When the (11-20) surface of TaSiC2 (P3m1) (6.4 Å film) is calculated with r²SCAN, the ionisation energy is 4.25 eV. When In₃Ga₂P₃As₂ (R3m, no. 160) is calculated with GGA-PBEsol, the V/N is 24.3 Å^3/atom. When the (11-20) face of Pb₂SnS₂Se (P3m1, no. 156) (8.5 Å thin film) is calculated with WC, the ionisation energy is 4.35 eV. When the (111) face of L12 ScIr₃ (6.7 Å thin film) is calculated with GGA-PBEsol, the average nearest-neighbour interatomic distance is 2.690 Å, the slab thickness between the outermost nuclei is 4.651 Å and the shortest interatomic distance is 2.674 Å. We ran HSE06@PBE on a sheet of gamma-InSe (R3m, no. 160) (2 ML) and found that its E_vac − E_CBM is 4.36 eV. In experiments on InSe (layered, R3m), the electron affinity is 4.45 eV (few layers). We ran GGA-PBE on BaSrAlNbO6 (I4/mmm) (remark: doubtful: it includes the strain energy of another functional's geometry) and found that its formation energy is -2.89 eV atom⁻¹. When Lu₂S₃ (R-3c, no. 167) is calculated with GGA-PBEsol, the formation energy is -2.05 eV atom⁻¹. We ran GGA-PBE on Ga_{Al}⁰ (site 1 of 5) in GaAl₅N₆ (Cm, no. 8) (36-atom supercell, referenced to the pure elements) (remark: doubtful: it includes the strain energy of another functional's geometry) and found that its formation energy E_f is 2.05 eV. We ran r2SCAN+D3(BJ) on LaSbO₄ (Pbcn, no. 60) and found that its V/N is 15.0 Å^3/atom. We ran r2SCAN+rVV10 on the (001) face of HfTa₂C₃ (Immm, no. 71) (14.4 Å thin film) and found that its N(E) within ~0.2 eV of E_F is 0.274 states/eV per atom. When Se_{S}⁰ (site 2 of 2) in ordered CdS₀.₅Se₀.₅ (P3m1, no. 156) (32 atoms per supercell) is calculated with PBE0@PBE, the calculated largest gap near E_F is 2.267 eV and the calculated energy separation between the highest filled and lowest empty states is 2.267 eV. When CsCl-type TiRu is calculated with r2SCAN+rVV10 (remark: doubtful: it includes the strain energy of another functional's geometry), the formation energy is -0.84 eV atom⁻¹. In the lab, TiRu (Pm-3m) shows a formation enthalpy of -154 kJ/mol, or -0.7981 eV/atom (calorimetry).